DFT results

* tetragonal Ru₂Ge₃: LDA ΔHf -0.4 eV atom⁻¹
* cubic Na₂WO₄: r²SCANh ΔHf -2.3 eV atom⁻¹; vs experiment: formation enthalpy = -1544.7 kJ/mol (single crystal, 298.15 K, solution calorimetry)
* Rh2S3 [Pbcn]: r²SCAN-L ΔHf -0.6 eV atom⁻¹; vs experiment: formation enthalpy = -260 kJ/mol, or -0.54 eV/atom (298 K, thermochemical tables)
* BaAl4Se7 [Pc]: r²SCAN+D4 ΔHf -1.3 eV atom⁻¹